{"formula": "TiC", "sg": "Fm-3m", "case": "point defect Ni_Ti, rich limits set by the pure elements or spontaneous vacancies, ignoring other compounds", "xc": "DFT (r2SCAN)", "remark": "not checked against measurements", "defect formation energy of dissolved Ni, Ti-rich chemical potentials, bulk Ni reference [eV]": 3.64, "defect formation energy of dissolved Ni, C-rich chemical potentials, bulk Ni reference [eV]": 2.84}
{"formula": "hydroxylated α-cristobalite SiO₂(101) with 4.9 single silanols per nm²", "case": "reaction O-SiHCl2* + H2O → O-SiHCl(OH)* + HCl (co-reactant's ligand exchange; following O-H* + SiHCl3 → O-SiHCl2* + HCl; the grafted Si is bonded to one O of the surface), 1.63 nm² cell", "xc": "ωB97M-V//r2SCAN+rVV10", "remark": "not checked against measurements", "adsorption energy before reaction, E(adsorbed) − E(separated) [eV]": -0.59, "reaction energy ΔE, separated reactants → separated products [eV]": -0.39, "product-complex energy relative to the separated reactants (products adsorbed, not yet desorbed) [eV]": -0.65, "ΔE_des of the gaseous product [eV]": 0.27}
{"formula": "cleavage of the In–O bond by NH₃ in water for the In(OH)₂(H₂O)-OIn(OH)₂(H₂O) cluster model of In₂O₃", "case": "3 further explicit waters, etchant at 1 mol/L, a path on which the metal first binds the new group", "xc": "r2SCAN-D4/SMD//B3LYP-D4", "remark": "this method missed its lab check; the metal has fewer neighbors than in many solids, so may react far more easily than its film; the metal may hold too few waters; ωB97M-V's barriers on metals are below measured ones; forms with a further bridge, which can be much lower, were left out", "activation free energy at 25 °C (largest rise from the reactants or any earlier minimum) [kJ mol⁻¹]": 40.2, "log10 k (Eyring, per bond, k in s⁻¹, 25 °C, 1 M etchant)": 5.8}
{"formula": "the reaction Ru(cod)(CO)3(g) + 19 N2O(g) → Ru(s) + 11 CO2(g) + 6 H2(g) + 19 N2(g)", "case": "cod: 1,5-cyclooctadiene", "xc": "ωB97M-V with measured sublimation enthalpies", "remark": "this method missed its lab check", "ΔrH(298 K) [eV]": -58.03}
{"formula": "Al₃Nb", "sg": "I4/mmm", "case": "aluminum atoms randomly occupying niobium lattice sites, D022 structure, 6.2 per 100 lattice sites, or 25% of the Nb sites, atoms at rest, averaged over directions", "xc": "LDA + Kubo-Greenwood on PBEsol geometries", "remark": "not checked against measurements; may be somewhat high, as the method gives the perfect crystal a resistivity too; the host has few or slow carriers, so it may be off severalfold", "residual resistivity ρ0 [μΩ cm]": 228, "concentration-normalised residual resistivity of the defects [μΩ cm per % of sites]": 36}
{"formula": "clean amorphous InGaZnO₄ surface", "case": "C atom (in C5H5; bonded to H and 2 C; one of 4 alike) of reacted MgCp2 (split into C5H5Mg (on O and Zn) and C5H5 (on In)), coverage 0.86 per nm²", "xc": "r2SCAN ΔSCF on r2SCAN+rVV10 geometries", "remark": "not checked against measurements; one small patch, and a learned potential made the glass; other products may be lower", "C 1s CLS (zero at C attached to H, 2 C and Mg in gas-phase Mg(Cp)2) [eV]": -0.61, "initial-state part of the C 1s shift (relative to C bonded to H, 2 C and Mg in gaseous MgCp2) [eV]": 0.57, "final-state (screening) part of the C 1s shift (relative to C bonded to H, 2 C and Mg in gaseous MgCp2) [eV]": -1.18}
{"formula": "reaction WSF(g) + e⁻ → WS(g) + F⁻(g)", "xc": "ωB97M-V//ωB97X-D3(BJ)", "remark": "not checked against measurements; a ground state's spin is unsure", "0 K thermochemical threshold energy [eV]": 2.61}
{"formula": "NiAl", "sg": "Pm-3m", "case": "(501) surface, unreconstructed, vicinal to Al-ended (100), lowest-energy edge termination in PBEsol at midway chemical potentials, whose least coordinated atom is Al with 8 neighbours, with 0.5 fewer Al atoms per period than the crystal and its terraces would have", "xc": "LDA on rescaled PBEsol geometries", "remark": "not checked against measurements", "workfunction [eV]": 4.30, "measured": "NiAl (CsCl structure (B2), Pm-3m): work function = 4.81 eV ((110) face, photoemission low-energy cutoff)"}
{"formula": "gaseous Co(CH3)(CO)2", "xc": "PBE0-D3(BJ)//ωB97X-D3(BJ)", "remark": "the singlet is spin-contaminated, so the true gap may be twice this", "singlet–triplet gap (ES − ET) [kJ mol⁻¹]": 42.2}
{"formula": "the (110) surface of tetragonal (P42/nmc) Hf0.5Zr0.5O2", "case": "indexed on the primitive cell, bare, lowest termination found", "xc": "r2SCAN+rVV10", "remark": "not checked against measurements", "surface energy [J/m²]": 1.99}
{"formula": "pristine tungsten (110) substrate", "case": "Br atom (bonded to 3 W of the surface) of reacted HBr (split into Br (on W) and H (on W)), coverage 0.88 per nm²", "xc": "r2SCAN ΔSCF on r2SCAN+rVV10 geometries", "remark": "not checked against measurements; other products may be lower", "BE(Br 3d5/2) + Φ(adsorbate-free surface) − BE(Br 3d5/2, Br bonded to H in HBr gas) [eV]": -2.58, "initial-state contribution to the Br 3d5/2 core-level shift relative to Br bonded to H in gas-phase HBr, with the work function of the adsorbate-free surface added [eV]": 1.43, "final-state relaxation contribution to the Br 3d5/2 chemical shift from bromine bonded to hydrogen in the free HBr molecule, vacuum-referenced by adding the adsorbate-free surface's work function [eV]": -4.01}
{"formula": "RuAl", "sg": "Pm-3m", "case": "Fe on Ru's site", "xc": "PBEsol on r2SCAN geometries", "remark": "not checked against measurements", "dissolution energy of Fe with elemental bulk Fe and Ru as reference states [eV]": 0.62}